Task: estimate the PET-OMat-S (machine-learned potential) result for hexagonal Li$_3$P (P6$_3$/mmc, No. 194) (+2% (0001) biaxial strain).
Answer: V/N 15.2 A^3/atom
Experiment gives unstrained Li3P (P63/mmc) a volume of 14.63 Å³/atom (167 K, diffraction).

Q: What does vdW-DF-cx give for SnSi3 (P3m1) (-0.8% biaxial strain in the (0001) plane)?
A: The V/N is 23.6 A^3/atom.

Q: What does DFT-PBEsol give for hexagonal La$_2$O$_3$ (P$\bar{3}$m1, No. 164) (-0.5% uniaxial strain parallel to [11$\bar{2}$0])?
A: The V/N is 15.9 A^3/atom.
In the lab, unstrained La2O3 (Ia-3) shows a volume of 18.62 Å³/atom (diffraction).

Task: estimate the DFT-PBEsol result for Hg$_2$La (P6/mmm, No. 191).
Answer: V/N 25.2 A^3/atom
Experimentally, it has a volume of 25.83 Å³/atom (diffraction).

Task: estimate the DFT-r2SCAN result for face-centered cubic Au.
Answer: V/N 17.5 A^3/atom
Experiment gives it a volume of 16.88 Å³/atom (293 K, diffraction).

Q: What does PET-MAD-S 1.6+D3(BJ) (machine-learned potential) give for MgSe$_2$Zn (P3m1, No. 156) (-1% (0001) biaxial strain)?
A: The V/N is 23.8 A^3/atom.

Q: What does DFT-r2SCAN give for marcasite P$_2$Ru?
A: The V/N is 14.6 A^3/atom.
In experiments on P2Ru (Pnnm), the volume is 14.42 Å³/atom (diffraction).

Task: estimate the DFT-PBE result for GeSiSn$_2$ (P$\bar{4}$m2, No. 115) (+3.6% (001) biaxial strain).
Answer: V/N 30.0 A^3/atom

Task: estimate the PET-OMat-S (machine-learned potential) result for NaTl-type AlLi.
Answer: V/N 15.9 A^3/atom

Q: What does MACE-MPA-0 (machine-learned potential) give for C$_2$Ta$_2$TiV (P3m1, No. 156)?
A: The V/N is 13.0 A^3/atom.

Task: estimate the PBEsol+D3 result for zinc-blende AlSb (P = 6 GPa).
Answer: V/N 26.7 A^3/atom
In experiments on AlSb (F-43m) at ambient pressure, the volume is 28.86 Å³/atom (diffraction).

Q: What does rSCAN give for AlGa$_2$N$_3$ (P$\bar{3}$m1, No. 164)?
A: The V/N is 9.0 A^3/atom.

Q: What does DFT-PBEsol give for AlBN2 (R3m) (-1% biaxial strain in the (11-20) plane)?
A: The V/N is 8.1 A^3/atom.

Task: estimate the PET-OMAD-S (machine-learned potential) result for fcc Pb.
Answer: V/N 30.1 A^3/atom
In the lab, it shows a volume of 30.32 Å³/atom (diffraction).

Q: What does DFT-PBEsol give for rock-salt SrTe (Fm$\bar{3}$m, No. 225)?
A: The V/N is 36.0 A^3/atom.

Task: estimate the rigid-ion Morse (force field) result for MgO$_2$Zn (P4/mmm, No. 123) (+2.4% (110) biaxial strain).
Answer: V/N 9.6 A^3/atom

Task: estimate the PET-MAD-S 1.6 (machine-learned potential) result for fluorite-type Ga$_2$Pt (-2% (110) biaxial strain).
Answer: V/N 17.3 A^3/atom
Experimentally, unstrained Ga2Pt (Fm-3m) has a volume of 17.21 Å³/atom (diffraction).

Task: estimate the GFN1-xTB (tight binding) result for B3 AlAs (-0.75% (001) biaxial strain).
Answer: V/N 21.6 A^3/atom
In the lab, unstrained AlAs (F-43m) shows a volume of 22.67 Å³/atom (diffraction).

Q: What does MS2 give for BiInMg (P4/nmm, No. 129)?
A: The V/N is 27.7 A^3/atom.

Task: estimate the DFT-PBEsol result for zinc-blende GaSb (F$\bar{4}$3m, No. 216) (+1% uniaxial strain parallel to [001]).
Answer: V/N 28.6 A^3/atom

Task: estimate the MACE-MPA-0 (machine-learned potential) result for Ru3Rh (Pm-3m).
Answer: V/N 14.0 A^3/atom

Q: What does optB86b-vdW give for CLi$_2$N$_2$ (I4/mmm, No. 139)?
A: The V/N is 11.7 A^3/atom.
When it is measured, the volume is 11.78 Å³/atom (diffraction).

Task: estimate the DFT-PBE result for wurtzite GaN (P63mc) (-2% biaxial strain in the (0001) plane).
Answer: V/N 11.8 A^3/atom
Measurements on unstrained GaN (P63mc) find a volume of 11.52 Å³/atom (diffraction).

Q: What does DFT-PBEsol give for cubic GeMg$_2$ (P = 4.5 GPa)?
A: The V/N is 19.9 A^3/atom.